FeCo₂Ge in P4/mmm
functional: GGA-PBEsol
remark: without LO-TO splitting
highest-frequency Γ mode without LO–TO splitting: 292 cm-1

La8P3NS3 in R-3m
functional: MS-PBEl
electronic density of states near the Fermi level (within about 0.4 eV): 0.588 states/eV per atom

CaIn2Bi2 in P63/mmc
functional: r²SCAN
VRH shear modulus G: 20.04 GPa
E_VRH: 50.79 GPa
second-order elastic constant C11: 65.87 GPa
second-order elastic constant C12: 23.04 GPa
second-order elastic constant C13: 22.53 GPa
second-order elastic constant C33: 60.15 GPa

ε-In₂S₃, [0001] axis strained uniaxially by +0.75%
functional: r²SCAN
V/N: 22 Å^3/atom
measured: unstrained In2S3 (R-3c): volume 21.83 Å³/atom (diffraction)

InGa₆Sb₇ in R3
functional: r²SCAN
directionally averaged hole effective mass (harmonic mean): 0.049 m_e

Pd₆CoNi₂Sn₃ in C2/m
functional: r²SCAN
V/N: 15 Å^3/atom

YNb2Ru3 in P4/mmm
functional: r²SCAN
V/N: 17 Å^3/atom

MgNbFeAl in F4̄3m
functional: r²SCAN
lowest zone-center optical phonon frequency (negative if imaginary): 196.8 cm-1

HfMnRhIr in P4̄2m
functional: r²SCAN
V/N: 16 Å^3/atom

Mg₂MoO₅ in C2
functional: r²SCAN
directionally averaged hole effective mass (harmonic mean): 2.657 m_e

CHN in I4mm, at 2 gigapascals
functional: HSE06+D3
onset of the high-absorption region (α ≥ 10/μm): 8.207 eV
reflectance at 589 nm: 5.045 %
refractive index at 589 nm: 1.579
k at 589 nm: 0.000
refractive index at 193 nm: 1.795
k at 193 nm: 0.000

MgHf₄InC₂ in P6̄m2
functional: PET-OMat-S (machine-learned potential)
V/N: 18 Å^3/atom

FeRh2In3 in P4/mmm
functional: optB86b-vdW
remark: not the ground state
magnetic moment: 0.4 μ_B/atom

Cd₂Sn₂S₃Se in R3̄m
functional: r²SCAN
V/N: 23 Å^3/atom

NiPbCl₆ in R3̄
functional: SCAN
remark: doubtful: it includes the strain energy of another functional's geometry
enthalpy of formation: -0.8 eV/atom

HfTaW2O8 in C2/m
functional: LDA
remark: doubtful: it includes the strain energy of another functional's geometry
enthalpy of formation: -2.8 eV/atom

YTiPt6 in P4/mmm
functional: MGGAC
electronic density of states near the Fermi level (within about 0.2 eV): 0.424 states/eV per atom

C₁₄H₁₂O₈S₄ in P1̄, [100] axis strained uniaxially by +3.6%
functional: PET-OMat-S+D3(BJ) (machine-learned potential)
V/N: 11 Å^3/atom
measured: unstrained C14H12O8S4 (P-1): volume 11.43 Å³/atom (100 K, diffraction)

ScAl₂SiNO in R3̄m
functional: TASK
electronic density of states near the Fermi level (within about 0.4 eV): 0.457 states/eV per atom

C₄H₅NO₄S in P1̄, +4.5% isotropic strain within the (001) plane
functional: PET-OMat-S+D3(BJ) (machine-learned potential)
V/N: 11 Å^3/atom
measured: unstrained C4H5NO4S (P-1): volume 10.29 Å³/atom (150 K, diffraction)

CaLa₅S₈ in I4̄
functional: r²SCAN
enthalpy of formation: -2.5 eV/atom

BiSbTe₃, freestanding sheet, uniaxial ε = +2% along the shortest lattice translation
functional: GGA-PBEsol
electron band mass: 0.09 m_e

Pd2C in I4/mcm
functional: PET-MAD-S 1.6 (machine-learned potential)
remark: without LO-TO splitting
highest-frequency Γ mode without LO–TO splitting: 234 cm-1

Tl2NbBr2I4 in I4/mmm
functional: HSE06
remark: doubtful: it includes the strain energy of another functional's geometry
enthalpy of formation: -0.8 eV/atom

cubic V₃Si, [111] axis strained uniaxially by -0.75%
functional: r²SCAN
V/N: 13 Å^3/atom
measured: unstrained V3Si (Pm-3n): volume 13.03 Å³/atom (diffraction)

beta-Zr in Im-3m
functional: vdW-DF2
calculated electronic band gap: 0.0 eV
measured: band gap 0 eV (β (bcc), metallic, no gap)

CuNCO in Cm, +2.4% uniaxial strain along [010]
functional: LDA
calculated electronic band gap: 2.3 eV

LuCrRh6 in P4/mmm
functional: MACE-MPA-0 (machine-learned potential)
second-order elastic constant C44: 99.05 GPa
VRH Poisson's ratio: 0.302
polycrystalline longitudinal sound velocity: 5.255 km s⁻¹
polycrystalline transverse sound velocity: 2.800 km s⁻¹
Debye temperature from elastic wave velocities: 378.7 K

fcc Ag
functional: PBEsol+D3(BJ)
electronic density of states near the Fermi level (within about 0.2 eV): 0.254 states/eV per atom
⟨v_F⟩: 14.40 10⁵ m/s

MnCdGe₂As₄ in I4̄
functional: GGA-PBEsol
electronic density of states near the Fermi level (within about 0.2 eV): 0.217 states/eV per atom
DOS spin polarization near E_F: -21.94 %
largest local spin magnetic moment μ_spin: 3.797 Bohr magnetons

TaRuW₂Mo₂ in I4/mmm
functional: PET-OMat-S (machine-learned potential)
second-order elastic constant C44: 101.2 GPa
VRH Poisson's ratio: 0.331
polycrystalline longitudinal sound velocity: 5.107 km s⁻¹
polycrystalline transverse sound velocity: 2.569 km s⁻¹
Debye temperature from elastic wave velocities: 340.2 K

La2YIn3Te6 in C2/m
functional: r²SCAN
V/N: 36 Å^3/atom